[r²SCAN] SrO2 (I4/mmm), at 4 GPa: lattice constant a = 3.504 Å, lattice constant c = 6.571 Å, density = 4.925 g/cm³, mean distance to the nearest neighbour = 1.842 Å, shortest distance from Sr to another atom = 2.539 Å; vs measured: SrO2 (C11 type, I4/mmm) at ambient pressure: a = 3.56, c = 6.56 Å; SrO2 (I4/mmm) at ambient pressure: density = 4.78 g/cm³
[PBE+D3(BJ)] Sb2Se3 (Pnma, #62), -1.5% uniaxial strain parallel to [001]: lattice constant a = 11.74 Å, lattice constant b = 4.006 Å, lattice constant c = 11.14 Å, density = 6.090 g/cm³, mean distance to the nearest neighbour = 2.697 Å, shortest distance from Se to its first shell of neighbours = 2.646 Å; vs measured: Sb2Se3 (Pnma): a = 11.68, b = 3.98, c = 11.58 Å (diffraction, on the paper's own axes); unstrained Sb2Se3 (orthorhombic, Pnma): density = 5.8 g/cm³
[r²SCAN] rocksalt RbCl, pressure: 3 GPa: lattice constant a = 6.335 Å, density = 3.159 g/cm³, mean distance to the nearest neighbour = 3.167 Å, shortest distance from Cl to its first shell of neighbours = 3.167 Å, longest distance from Cl to its first shell of neighbours = 3.167 Å, change in volume = -12.02 %; vs measured: RbCl (Fm-3m) at ambient pressure: density = 2.8256 g/cm³ (210 K); RbCl (NaCl type (B1), Fm-3m) at ambient pressure: a = 6.56 Å
[GGA-PBE] double perovskite AgCs2SbCl6 (Fm-3m, #225): lattice constant a = 10.84 Å, density = 3.688 g/cm³, mean distance to the nearest neighbour = 2.916 Å; vs measured: a = 10.713 Å (powder X-ray diffraction)
[GGA-PBEsol] ordered Ge0.25Si0.75 (Pmn21, #31), -1.5% isotropic strain within the (010) plane: lattice constant a = 3.824 Å, lattice constant b = 7.822 Å, lattice constant c = 5.400 Å, density = 3.226 g/cm³, mean distance to the nearest neighbour = 2.345 Å, shortest distance from Ge to its first shell of neighbours = 2.365 Å
[GGA-PBE] Mn3Co3Pt2 (P-4m2), +0.5% uniaxial strain along [001]: lattice constant a = 3.687 Å, lattice constant c = 7.666 Å, density = 11.66 g/cm³, mean distance to the nearest neighbour = 2.605 Å, shortest distance from Co to its first shell of neighbours = 2.604 Å, longest distance from Co to its first shell of neighbours = 2.712 Å
[GGA-PBEsol] 27R-SiC (R3m, #160), +1.2% isotropic strain within the (0001) plane: lattice constant a = 3.117 Å, lattice constant c = 67.87 Å, density = 3.148 g/cm³, mean distance to the nearest neighbour = 1.895 Å, shortest distance from C to its first shell of neighbours = 1.892 Å, longest distance from C to its first shell of neighbours = 1.904 Å; vs measured: unstrained SiC (27R, R3m): a = 3.079, c = 67.996 Å, density = 3.21 g/cm³
[GGA-PBE] RhRu (P2/m, #10): lattice constant a = 6.399 Å, lattice constant b = 2.722 Å, lattice constant c = 6.413 Å, density = 12.17 g/cm³, mean distance to the nearest neighbour = 2.633 Å, β of the conventional cell = 94.84 °
[GGA-PBEsol] CaCNP (R3m, #160): lattice constant a = 4.048 Å, lattice constant c = 16.35 Å, density = 2.084 g/cm³, mean distance to the nearest neighbour = 1.657 Å
[GGA-PBE] Nb3Mo3CoAg (R3), -0.75% biaxial strain in the (0001) plane: lattice constant a = 7.096 Å, lattice constant c = 8.871 Å, density = 9.445 g/cm³, mean distance to the nearest neighbour = 2.542 Å, shortest distance from Ag to its first shell of neighbours = 2.823 Å, longest distance from Ag to its first shell of neighbours = 2.851 Å
[GGA-PBEsol] VCsBr3 (P63/mmc, #194), +1.5% isotropic strain within the (0001) plane: lattice constant a = 7.572 Å, lattice constant c = 6.369 Å, density = 4.448 g/cm³, mean distance to the nearest neighbour = 2.844 Å, shortest distance from V to its first shell of neighbours = 2.608 Å, longest distance from V to its first shell of neighbours = 2.608 Å; vs measured: unstrained VCsBr3 (CsNiCl3 type, P63/mmc): a = 7.56, c = 6.32 Å
[GGA-PBE] hexagonal-diamond Ge (P63/mmc, #194): lattice constant a = 4.058 Å, lattice constant c = 6.686 Å, density = 5.059 g/cm³, mean distance to the nearest neighbour = 2.489 Å; vs measured: Ge (P63/mmc): a = 3.986, c = 6.577 Å (nanostructure, synchrotron X-ray diffraction); Ge (α, Fd-3m): density = 5.32 g/cm³
[GGA-PBEsol] In2AlSb3 (P3m1): lattice constant a = 4.522 Å, lattice constant c = 11.09 Å, density = 5.261 g/cm³, mean distance to the nearest neighbour = 2.739 Å
[GGA-PBEsol] Sn3TiO6 (P4/mmm, #123): lattice constant a = 3.993 Å, lattice constant c = 7.930 Å, density = 6.567 g/cm³, mean distance to the nearest neighbour = 2.120 Å
[GGA-PBEsol] VTiTa2C4 (C2/m, #12), -2.4% uniaxial strain parallel to [010]: lattice constant a = 10.20 Å, lattice constant b = 3.004 Å, lattice constant c = 5.355 Å, density = 10.47 g/cm³, mean distance to the nearest neighbour = 2.137 Å, shortest distance from Ta to its first shell of neighbours = 2.176 Å
[GGA-PBEsol] VNbO4 (I41md), no spin: lattice constant a = 6.643 Å, lattice constant c = 5.765 Å, density = 5.426 g/cm³, mean distance to the nearest neighbour = 1.948 Å
[GGA-PBE] w-BN (P63mc), +2.4% biaxial strain in the (0001) plane: lattice constant a = 2.614 Å, lattice constant c = 4.211 Å, density = 3.307 g/cm³, mean distance to the nearest neighbour = 1.578 Å, shortest distance from N to its first shell of neighbours = 1.578 Å, longest distance from N to its first shell of neighbours = 1.599 Å; vs measured: unstrained BN (wurtzite, P63mc): a = 2.55 Å (300 K), density = 3.48 g/cm³ (300 K)
[r²SCAN] ordered Hf0.25Zr0.75O2 (Cmmm, #65): lattice constant a = 7.180 Å, lattice constant b = 10.15 Å, lattice constant c = 3.590 Å, density = 7.361 g/cm³, mean distance to the nearest neighbour = 2.190 Å
[rev-vdW-DF2] Sn8S3Se3Te2 (Pm), -3% uniaxial strain along [100]: lattice constant a = 4.457 Å, lattice constant b = 4.247 Å, lattice constant c = 23.30 Å, density = 5.791 g/cm³, mean distance to the nearest neighbour = 2.750 Å, shortest distance from Se to its first shell of neighbours = 2.751 Å
[r²SCAN] VTaSe5 (I4mm, #107), pressure: 4 GPa: lattice constant a = 6.617 Å, lattice constant c = 10.73 Å, density = 4.431 g/cm³, mean distance to the nearest neighbour = 2.292 Å, mean distance from the Se site to its 2 nearest neighbours = 2.354 Å
[GGA-PBEsol] AlSb, sheet: lattice constant a = 3.427 Å, mean distance to the nearest neighbour = 2.790 Å, height between the outermost atoms = 5.933 Å, shortest distance from Al to its first shell of neighbours = 2.769 Å, longest distance from Al to its first shell of neighbours = 2.812 Å
[GGA-PBEsol] TaLiO3 (R-3c, #167): lattice constant a = 5.183 Å, lattice constant c = 13.66 Å, density = 7.392 g/cm³, mean distance to the nearest neighbour = 1.971 Å, shortest distance from O to its first shell of neighbours = 1.968 Å, longest distance from O to its first shell of neighbours = 1.981 Å; vs measured: a = 5.22, c = 13.763 Å (trigonal); TaLiO3 (trigonal, R3c): density = 7.454 g/cm³ (298 K, X-ray density)
[GGA-PBEsol] ZrMoN2 (P-3m1), +1.5% biaxial strain in the (0001) plane: lattice constant a = 2.977 Å, lattice constant c = 5.749 Å, density = 8.096 g/cm³, mean distance to the nearest neighbour = 2.218 Å, shortest distance from N to its first shell of neighbours = 2.195 Å, longest distance from N to its first shell of neighbours = 2.288 Å
[GGA-PBEsol] PdNiCo10Fe2Mn2 (I4/mmm, #139), -1% isotropic strain within the (001) plane: lattice constant a = 4.935 Å, lattice constant c = 14.06 Å, density = 9.466 g/cm³, mean distance to the nearest neighbour = 2.437 Å, shortest distance from Mn to its first shell of neighbours = 2.435 Å, longest distance from Mn to its first shell of neighbours = 2.468 Å